DFT results

In experiments on HfNi2Sn (Fm-3m), the volume is 15.19 Å³/atom (diffraction). Calculations on full-Heusler HfNi2Sn (Fm-3m, #225) with optB86b-vdW yield a volume per atom of 15.2 Å³ per atom.

Calculations on Mg2SeTe (R-3m) with r2SCAN yield a lattice parameter a of 4.037 Å, a c-axis lattice parameter of 19.79 Å, a theoretical density of 4.551 g/cm^3, a mean distance to the closest neighbouring atom of 2.825 Å, a minimum distance from Se to its nearest neighbors of 2.793 Å and a maximum first-shell Se–neighbour separation r_max of 2.793 Å.

Calculations on Br1 Cl1 Hf1 Se2 (P1, #1) with rVV10 yield a volume per atom of 26.9 Å³ per atom.

With PET-MAD-S 1.6 (machine-learned potential), we obtain for HfNi2Si2 (I4/mmm) (at 15 GPa) (remark: without LO-TO splitting) a maximum zone-center phonon frequency (no LO-TO splitting) of 593 cm-1.

With PET-MAD-S 1.6 (machine-learned potential), we obtain for Bi3 Sc4 Te1 (Cmmm, #65) a volume per atom of 26.9 Å³ per atom.

Calculations on In1 Sb1 Te3 (R3m, #160) (strained +1.5% in shear between [1-100] and [0001]) with rVV10 (remark: without LO-TO splitting) yield a maximum zone-center phonon frequency (no LO-TO splitting) of 149 cm-1.

Calculations on kotulskite (PdTe) (P63/mmc) (+2.4% biaxial strain in the (10-10) plane) with r²SCAN+D3(BJ)-ATM yield a DOS near EF (about ±0.2 eV) of 0.505 states/eV per atom, a mean Fermi velocity ⟨vF⟩ of 5.684 10⁵ m/s, a polarization-averaged intraband plasma energy of 5.593 eV, a direction-averaged ρλ of 11.76 10⁻¹⁶ Ω m², an energy relative to the unstrained structure of 7.314 meV per atom and a direction-averaged in-plane stress σip (positive for tension) of 2.239 GPa.

With MACE-MPA-0 (machine-learned potential), we obtain for C2 Nb1 Ta1 W2 (P3m1, #156) a volume per atom of 13.1 Å³ per atom.

Calculations on Cd4 Pb1 Se5 (Imm2, #44) with HSE06 yield a calculated Eg^dir of 2.160 eV.

With rev-vdW-DF2, we obtain for TaMoAuPt (Pmmm) a DOS near EF (about ±0.2 eV) of 0.932 states/eV per atom, a mean Fermi velocity ⟨vF⟩ of 3.352 10⁵ m/s, a G_Hill of 103.0 GPa, a VRH-averaged elastic modulus E of 270.7 GPa, a polycrystalline Poisson's ratio ν (Hill average) of 0.315 and a vL (polycrystal) of 4.714 km/s.

With PBEsol, we obtain for Al1 Ga1 Te5 (I-4, #82) a lowest Γ-point phonon frequency excluding acoustic modes (imaginary reported as negative) of 64.98 cm-1, a relative permittivity εr (electronic contribution, averaged over directions) of 15.40 and a zero-frequency electronic refractive index (directional average) of 3.924.

Calculations on Cd2 Ir1 (Fm-3m, #225) with vdW-DF-C09 yield a lowest Γ-point phonon frequency excluding acoustic modes (imaginary reported as negative) of 147.0 cm-1.

With WC, we obtain for Al2 As2 In3 P3 (Imm2, #44) (-1% (001) biaxial strain) an energy relative to the unstrained structure of 1.486 meV per atom and a direction-averaged in-plane stress σip (positive for tension) of -0.970 GPa.

With PBEsol, we obtain for Cs2PbI4 (C2/m) a mh* (harmonic average over directions) of 1.434 m0, a G_Hill of 7.11 GPa, a VRH-averaged elastic modulus E of 18.17 GPa, a polycrystalline Poisson's ratio ν (Hill average) of 0.278 and a vL (polycrystal) of 2.140 km/s.

Calculations on Al1 Ca1 Ga1 In2 (I-4m2, #119) with r2SCAN yield a ρ0 × λ (∥ c) of 64.99 10⁻¹⁶ Ω m².

Calculations on Cl6 Pt1 S2 (P-1, #2) (under 8 GPa pressure) with HSE06+D3(BJ) yield a lowest Γ-point phonon frequency excluding acoustic modes (imaginary reported as negative) of 79.16 cm-1.

Calculations on Au1 Ta1 (P4/nmm, #129) with HSE06 yield a lowest Γ-point phonon frequency excluding acoustic modes (imaginary reported as negative) of 50.62 cm-1.

With PBEsol+U+SOC, we obtain for Ag1 Pd2 Pt2 Sr1 (Imm2, #44) a calculated band gap of 0.00 eV.

With PBEsol, we obtain for B1 Cu1 Pt2 (P-3m1, #164) a theoretical density of 14.91 g/cm^3, a mean distance to the closest neighbouring atom of 2.263 Å, a lattice parameter a of 3.266 Å, a c-axis lattice parameter of 5.599 Å and a mean distance between the copper site and the 6 closest atoms of 2.568 Å.

Calculations on Au1 In1 Se2 (C2, #5) with PBEsol yield a bulk modulus K of 29 GPa.

Calculations on Ti2Ru3IrAl2 (I-4m2) with r²SCAN+SOC yield a volume per atom of 13.9 Å³ per atom.

Calculations on Ca1 F6 In1 V1 (P312, #149) (uniaxial strain ∥ [0001]: -0.75%) with HSEsol (remark: without LO-TO splitting) yield a maximum zone-center phonon frequency (no LO-TO splitting) of 517 cm-1.

Calculations on S2 Sr1 (I4/mcm, #140) (under 3 GPa pressure) with HSE06 yield a calculated Eg^dir of 2.931 eV.

Calculations on Nb3 Ru1 (Fm-3m, #225) with r2SCAN (remark: without LO-TO splitting) yield a maximum zone-center phonon frequency (no LO-TO splitting) of 233 cm-1.